Simulation summary

Na2Zn2GeSn in P-6m2 was studied in SCAN+rVV10, where its volume per atom equals 20.2 Å^3/atom.

SrBi2O6 (strontium bismuth oxide) in P-31m (at 9 GPa) was studied in r²SCAN, where its volume per atom equals 14.5 Å^3/atom. In experiments on SrBi2O6 (P-31m) at ambient pressure, the volume is 15.77 Å³/atom (diffraction).

Within r²SCAN, K2CdSnS4 (potassium cadmium tin sulfide) in C2 is found to have a volume per atom of 28.7 Å^3/atom.

Cd3PCl3 in Pm was studied in GGA-PBEsol, where its volume per atom equals 30.1 Å^3/atom. Measurements on Cd3PCl3 (P-3m1) find a volume of 25.71 Å³/atom (diffraction).